Simulation summary

[DFT-PBEsol] Ru2FeAl (R-3m), substitutional copper impurity at the iron site (Cu(Fe)), site fraction 1/8: lattice constant a = 4.172 Å, lattice constant c = 10.22 Å, mean distance from the doped site to its 8 nearest neighbours = 2.578 Å, change in volume per atom = -0.068 %
[DFT-PBEsol] Hf3TaN4 (Pmm2), neutral interstitial carbon (C(i)), cell size N_atoms = 32: density of states within about 0.4 eV of the Fermi level = 0.281 states/eV per atom
[HSE06+D3(BJ)] Sb2Se3 (P21/c), sheet, 1 layer: ionization energy = 5.63 eV; vs experimental value: Sb2Se3 (orthorhombic, Pbnm setting, Pnma): ionisation energy = 5.13 eV ((100) face, XPS valence band edge and secondary electron cut-off)
[optPBE-vdW] Pu2Ni2Sn(100) slab (P4/mbm), slab thickness = 3.5 Å (remark: not the ground state; doubtful: it includes the strain energy of another functional's geometry): surface energy = 1.34 J/m²